First-principles data

* GeSnSTe (space group No. 123), at 1 GPa: DFT-LDA volume 24.2 Å³ per atom
* fcc copper: GFN1-xTB (tight binding) shear modulus (Hill average) 16.70 GPa, Young's modulus (Hill average) 46.51 GPa, elastic constant C11 85.61 GPa, elastic constant C12 65.52 GPa, elastic constant C44 23.47 GPa, Poisson's ratio (Hill average) 0.393 [experimental value: shear modulus = 46 GPa (298 K, annealed), Young's modulus = 117 GPa (fcc), C11 = 170 GPa (single crystal, 300 K, ultrasonic pulse-echo), C12 = 121.4 GPa (single crystal, 300 K), C44 = 74.64 GPa (fcc, 300 K, electromagnetic acoustic resonance), Poisson's ratio = 0.34 (fcc, 293 K)]
* B2 nickel monoaluminide: GGA-PBEsol volume 11.7 Å³ per atom [experimental value: volume = 11.96 Å³/atom (diffraction)]
* CdSc2SnO6 (space group No. 187), at 9 GPa: HSE theoretical band gap 0.38 eV
* PbSi2CGe2 (space group No. 156), lattice fixed to that of HfSi2CGe2: GGA-PBE mean distance to the nearest neighbour 2.181 Å, mean distance from the Pb site to its 10 nearest neighbours 3.104 Å
* Ag2S (disilver sulfide) (space group No. 63): GGA-PBE lattice constant a 4.602 Å, lattice constant b 7.408 Å, lattice constant c 7.938 Å, density 6.082 g/cm³, mean distance to the nearest neighbour 2.443 Å [experimental value: Ag2S (α, monoclinic, P21/c): density = 7.3 g/cm³]
* Mo2SSe2Te (space group No. 156), +2.25% [11-20]/[0001] shear strain: MACE-MPA-0+D3(BJ) (machine-learned potential) (remark: without LO-TO splitting) highest zone-center phonon frequency 413 cm⁻¹
* anatase titanium(IV) oxide (space group No. 141), (001) biaxial strain, ε = +3%: PET-MAD-S 1.6 (machine-learned potential) (remark: without LO-TO splitting) highest zone-center phonon frequency 556 cm⁻¹ [experimental value: unstrained TiO2 (anatase, I41/amd): highest zone-centre phonon = 639 cm⁻¹ (powder, Raman)]
* HgAg6Cl8 (space group No. 225): WC theoretical smallest direct gap 0.753 eV
* AgAl (space group P3m1): DFT-LDA density of states within about 0.2 eV of the Fermi level 0.288 states/eV per atom
* Ti3TaSi8 (space group No. 21): DFT-LDA volume 13.6 Å³ per atom
* Cd3Zn2S3Se2 (space group No. 8): GGA-PBE (remark: doubtful: it includes the strain energy of another functional's geometry) formation energy -0.68 eV per atom
* Mn2AuGe (space group No. 123): DFT-LDA density of states within about 0.4 eV of the Fermi level 0.848 states/eV per atom, largest spin moment on one atom 3.398 μB
* GdAg3Al7 (space group No. 167): PBE+U formation energy -0.20 eV per atom
* Hf3ZrSe8 (space group No. 111): GGA-PBE (remark: doubtful: it includes the strain energy of another functional's geometry) formation energy -1.05 eV per atom
* PbRu3O8 (space group No. 12): MACE-MPA-0 (machine-learned potential) volume 11.9 Å³ per atom
* polar orthorhombic hafnium(IV) oxide (space group No. 29), +3% [100]/[010] shear strain: GGA-PBEsol hole mass (harmonic mean over directions) 2.094 m_e, energy relative to the unstrained cell 4.219 meV/atom, shear stress 4.079 GPa
* tetragonal barium metatitanate (space group No. 99): GGA-PBEsol (remark: without LO-TO splitting) highest zone-center phonon frequency 519 cm⁻¹ [experimental value: highest zone-centre phonon = 520 cm⁻¹ (tetragonal perovskite, powder, 300 K, Raman spectroscopy)]
* NaLaW2O8 (sodium lanthanum double tungstate) (space group No. 82), +2% [001] uniaxial strain: GGA-PBE mean transverse strain -0.446 %
* LiTaO3 (lithium metatantalate) (space group No. 167), +1% [0001] uniaxial strain: HSE06@PBE (remark: doubtful: the step to a band edge, which was taken from another method's bands, may not hold here) theoretical band gap 5.17 eV [experimental value: unstrained LiTaO3 (R3c): band gap = 4.53 eV (powder, diffuse reflectance)]
* NbSeTe (space group P63mc): vdW-DF-cx density of states within about 0.2 eV of the Fermi level 1.031 states/eV per atom
* ScV (space group R-3m): MACE-MPA-0 (machine-learned potential) elastic constant C11 110.7 GPa, elastic constant C12 71.70 GPa, elastic constant C13 63.15 GPa, elastic constant C33 188.6 GPa, elastic constant C44 24.83 GPa
* FeCoNi (space group No. 44), lattice fixed to that of FeCoPt: WC net magnetic moment 1.70 μB per atom [experimental value: unstrained Fe0.3333Co0.3333Ni0.3333 (alloy, Fm-3m): saturation moment per atom = 1.7 μB (5 K, SQUID magnetometry)]
* LiPb (space group Fdd2): GGA-PBEsol volume 23.0 Å³ per atom [experimental value: LiPb (R-3m): volume = 22.21 Å³/atom (diffraction)]
* ScGaN2 (space group No. 166): TPSS volume 10.5 Å³ per atom
* α-Ga2O3 (space group R-3c), -1.2% biaxial strain in the (0001) plane: r²SCAN energy relative to the unstrained cell 4.190 meV/atom, mean in-plane stress, positive in tension -6.027 GPa
* ZrTaN2 (space group No. 164): PET-OMat-S (machine-learned potential) bulk modulus 260 GPa
* tetragonal chromium monoboride (space group No. 141): MACE-MPA-0 (machine-learned potential) formation energy -0.54 eV per atom [experimental value: CrB (orthorhombic, Cmcm): formation enthalpy = -75.4 kJ/mol]
* CsGaS2-mC16 (space group No. 15), (001) biaxial strain, ε = -1.2%: DFT-LDA (remark: doubtful: it includes the strain energy of another functional's geometry) energy relative to the unstrained cell -6.214 meV/atom
* InAlSb2 (space group No. 156), (0001) biaxial strain, ε_∥ = +2.4%, ε_⊥ = 0: SevenNet-0 (machine-learned potential) energy relative to the unstrained cell 11.16 meV/atom, mean in-plane stress, positive in tension 2.138 GPa
* Cs2BiPO4 (space group No. 5): GGA-PBE mean electron effective mass 0.99 electron masses
* SnSiGe2 (space group No. 156), P3m1 atomic arrangement with 17% mixed pairs: GGA-PBE density 4.694 g/cm³, mean distance to the nearest neighbour 2.513 Å, lattice constant a 4.179 Å, lattice constant c 20.50 Å